Calculated properties

In experiments on unstrained Cu2O (cuprite, Pn-3m), the highest zone-centre phonon is 605 cm⁻¹ (single crystal, infrared reflectance with Kramers-Kronig transformation).
Q: What does r2SCAN meta-GGA give for cuprite (Cu$_2$O) (+2.4% equibiaxial strain in (110), other strain components zero) (remark: without LO-TO splitting)?
A: The highest phonon wavenumber at q = 0 (without LO–TO splitting) is 599 cm-1.

Q: What does PBE+D3(BJ) give for In2GaAlSb4 (P-4m2) (remark: without LO-TO splitting)?
A: The highest phonon wavenumber at q = 0 (without LO–TO splitting) is 312 cm-1.

Q: What does PBE+D3(BJ) give for ordered TiSe$_{1.5}$Te$_{0.5}$ (P3m1, #156) (biaxial ε$_∥$ = -1%, (0001) plane)?
A: The lattice strain perpendicular to the (0001) planes is 0.966 %.

Task: estimate the DFT (PBEsol) result for ordered PbS$_{0.5}$Se$_{0.25}$Te$_{0.25}$ (Cmmm, #65) (uniaxial strain ∥ [010]: -1%).
Answer: V/N 28 Å³ per atom

Q: What does DFT-LDA give for HfPtNi$_2$Si$_4$ (Pm, #6) (remark: doubtful: it includes the strain energy of another functional's geometry)?
A: The heat of formation is -0.6 eV per atom.

Task: estimate the DFT (PBE) result for TaWMo$_2$Se$_8$ (Pmm2, #25) (biaxial ε$_∥$ = +1%, (010) plane) (remark: doubtful).
Answer: DOS within ~0.4 eV of E$_F$ 0.264 states/eV per atom

Task: estimate the DFT (PBEsol) result for AlB$_2$N$_2$Sb (Cm, #8).
Answer: V/N 15 Å³ per atom

As measured, Sn (I4/mmm) has a volume of 29.51 Å³/atom (diffraction).
Task: estimate the r2SCAN meta-GGA result for bct Sn (I4/mmm).
Answer: V/N 27 Å³ per atom

Task: estimate the DFT (PBE) result for LiNiO$_6$Cl (P312, #149) (biaxial ε$_∥$ = +1%, (11$\bar{2}$0) plane).
Answer: V/N 10 Å³ per atom

Q: What does DFT (PBE) give for PdIr$_3$GeSi (Pmma, #51)?
A: The a is 5.501 angstrom, the lattice parameter b is 3.894 angstrom, the lattice parameter c is 8.171 angstrom, the density is 14.87 g cm⁻³, the avg. NN distance r$_{NN}$ is 2.501 angstrom and the shortest center-to-vertex distance in the Ge coordination polyhedron is 2.477 angstrom.

Experiment gives Mn (P4132) a band gap of 0 eV (a metal, no gap).
Task: estimate the DFT-LDA result for Mn (P4$_1$32, #213).
Answer: theoretical band gap 0.0 eV

Q: What does DFT (PBE) give for Mg$_4$CePtAg$_2$ (R$\bar{3}$m, #166) (uniaxial strain ∥ [11$\bar{2}$0]: -1.5%)?
A: The net magnetic moment μ is 0.1 μB/atom.

Task: estimate the DFT-LDA result for Fe$_5$Co$_4$Pd (P4/mmm, #123) (+1% equibiaxial strain in (001), other strain components zero).
Answer: net magnetic moment μ 2.1 μB/atom

Task: estimate the r2SCAN meta-GGA result for Ba$_2$Bi$_2$O$_5$ (P2$_1$/c, #14) (biaxial ε$_∥$ = -1.2%, (001) plane).
Answer: theoretical band gap 2.4 eV

Task: estimate the PBE+D3(BJ) result for BiSbCl$_3$I$_3$ (P3, #143).
Answer: V/N 36 Å³ per atom

Task: estimate the GW (G0W0@PBEsol) result for GaAl$_2$P$_3$ (I$\bar{4}$m2, #119).
Answer: theoretical direct band gap 2.568 eV

Q: What does DFT (PBE) give for RuRh$_3$Co$_2$ (C2/m, #12) (biaxial ε$_∥$ = +2.4%, (001) plane)?
A: The net magnetic moment μ is 0.6 μB/atom.

In the lab, Se (P3221) shows a volume of 27.10 Å³/atom (diffraction).
Q: What does r2SCAN meta-GGA give for trigonal Se?
A: The V/N is 29 Å³ per atom.

Q: What does PBE+U give for Li$_8$WO$_6$ (R$\bar{3}$, #148) (remark: doubtful)?
A: The DOS within ~0.4 eV of E$_F$ is 0.448 states/eV per atom.

Q: What does DFT (PBE) give for TiMoCN (R3m, #160)?
A: The DOS within ~0.2 eV of E$_F$ is 0.397 states/eV per atom and the average Fermi velocity is 5.171 10⁵ m/s.

Task: estimate the DFT (PBE) result for hexagonal BaVSe$_3$ (+2% equibiaxial strain in (0001), other strain components zero).
Answer: avg. NN distance r$_{NN}$ 2.735 angstrom, shortest center-to-vertex distance in the V coordination polyhedron 2.525 angstrom and d$_{max}$ from V to its first coordination shell 2.525 angstrom

Task: estimate the MACE-MPA-0 (machine-learned potential) result for Zr$_3$SiO$_8$ (Cmmm, #65).
Answer: V/N 12 Å³ per atom

Q: What does HSE06@PBE give for AlYO3 (P3m1) (at 6 GPa)?
A: The theoretical band gap is 5.0 eV.

Measurements on GeO2 (quartz type, P3121) find a formation enthalpy of -131.7 kcal/mol.
Task: estimate the rSCAN result for alpha-PbO2-type GeO2 (Pbcn) (remark: doubtful: it includes the strain energy of another functional's geometry).
Answer: heat of formation -1.8 eV per atom